Calculated properties

## Ag2HgSiSe4 in No. 121
r2SCAN results
calculated Eg^dir: 0.38 eV

## CrVO4-type GaPO4
r2SCAN+U results
calculated Eg^dir: 4.35 eV
lab value: GaPO4 (P3121): band gap = 7.1 eV

## Ca6Al7O16F in I-42d
HSE06 results
calculated Eg^dir: 5.45 eV

## yavapaiite-type SrGe(PO4)2 in No. 12
HSE06 results
calculated Eg^dir: 6.59 eV
calculated SOC-corrected band gap: 6.43 eV

## SmMg2H7 in No. 92
HSE06+D3 results
remark: 4f levels left out
calculated Eg^dir: 3.58 eV

## Lu2UO6 in P2/c
HSE06 results
calculated Eg^dir: 2.93 eV

## CuInSeS in No. 24
r2SCANh results
calculated Eg^dir: 0.90 eV
density: 5.27 g/cm^3
energy above the convex hull of competing phases: 5 meV per atom
lab value: CuInSeS (alloy, I-42d): band gap = 1.2 eV

## CsZnAuSe2 in No. 67
HSE06 results
calculated Eg^dir: 2.81 eV

## CuGa3As2Te2 in No. 115
HSE06 results
calculated Eg^dir: 0.93 eV
calculated SOC-corrected band gap: 0.76 eV

## CaGa2P2 in No. 194
HSE06 results
calculated Eg^dir: 1.54 eV
calculated SOC-corrected band gap: 0.81 eV

## Ba4Ta2O9 in No. 174
r2SCANh results
calculated Eg^dir: 4.91 eV
calculated SOC-corrected band gap: 4.86 eV
density: 6.75 g/cm^3
energy above the convex hull of competing phases: 15 meV per atom

## Tb2MgS4 in No. 227
HSE06 results
remark: 4f levels left out
calculated Eg^dir: 2.65 eV